| formula | space group | system | method | computed Eg^dir [eV] | experimental value |
|---|---|---|---|---|---|
| Sb8Se6Te5S | - | sheet | HSE06@PBE | 1.026 | - |
| zinc-blende AlAs | F-43m | +1.5% biaxial strain in the (001) plane, other dimensions held | PBEsol0 | 2.881 | unstrained AlAs (zincblende, F-43m): smallest direct gap = 3.02 eV (300 K, earlier measurement quoted from literature) |
| ordered Al0.25In0.5Ga0.25As0.5Sb0.5 | Pmm2 | - | r²SCAN | 0.240 | - |
| K2HgO2 | I4/mmm | uniaxially strained by +1% along [110], zero transverse strain | HSE06@PBE | 3.777 | - |